DFT results

- PtOS [No. 65]: DFT-PBE volume 14.8 Å³ per atom
- GaTaSe4 [P2/m], -1.5% uniaxial strain along [001]: PBE+D3(BJ) volume 22.3 Å³ per atom
- MgCd3Cu2O6 [No. 156], +0.8% biaxial strain parallel to (0001): DFT (r2SCAN) volume 13.7 Å³ per atom
- Cr5Se8 [P-3m1], at 2 GPa: PET-OMat-S (machine-learned potential) volume 19.4 Å³ per atom
- BiTaO4 [Cmmm]: DFT-PBE volume 14.5 Å³ per atom [experiment: BiTaO4 (Pnna): volume = 13.72 Å³/atom (diffraction)]
- YZrRh4 [No. 216], under 15 GPa: DFT-PBEsol volume 15.6 Å³ per atom
- Mn3Co2Ni [No. 123]: PET-OMat-S (machine-learned potential) volume 11.9 Å³ per atom
- gallium oxide (Ga2O3) [No. 152]: MACE-MPA-0 (machine-learned potential) volume 14.0 Å³ per atom [experiment: Ga2O3 (C2/m): volume = 10.44 Å³/atom (273 K, diffraction)]
- MgCu3O4 [No. 215], under 16 GPa: DFT-PBE volume 10.7 Å³ per atom
- SnSiC2 [P-4m2]: DFT-PBE volume 13.2 Å³ per atom
- Nb4C3Hf [No. 194]: PET-OMAD-S (machine-learned potential) volume 13.5 Å³ per atom
- TiWCoAl5 [P4/mmm]: DFT (LDA) volume 14.0 Å³ per atom
- ordered Sc0.8In0.2N [No. 166], +1.6% biaxial strain parallel to (0001): BLYP volume 12.6 Å³ per atom
- CoPd3Fe2 [Amm2]: DFT-PBE volume 13.8 Å³ per atom
- Ga3AlSb4 [P3m1]: DFT-PBE volume 30.1 Å³ per atom
- CuZr [No. 221], +3% biaxial strain parallel to (111): DFT-PBEsol volume 17.5 Å³ per atom
- Zr3Nb2O10 [No. 12]: MACE-MPA-0 (machine-learned potential) volume 11.1 Å³ per atom
- Co2NiSn [No. 216]: DFT (r2SCAN) (remark: doubtful) volume 13.0 Å³ per atom
- HfZr2O6 [No. 164]: rSCAN volume 10.8 Å³ per atom
- SnCuS2 [No. 99]: rev-vdW-DF2 volume 20.2 Å³ per atom
- zinc-blende SnC [F-43m]: DFT (r2SCAN) volume 16.1 Å³ per atom
- Li2CuAl3O6 [No. 12]: SevenNet-l3i5 (machine-learned potential) volume 9.2 Å³ per atom
- CsCl-type MgPd, uniaxial strain ε = +3% along [001]: EAM (force field) volume 17.9 Å³ per atom [experiment: unstrained MgPd (Pm-3m): volume = 15.78 Å³/atom (diffraction)]
- Pt3Zn3Sn2 [R3m]: DFT-PBEsol volume 18.7 Å³ per atom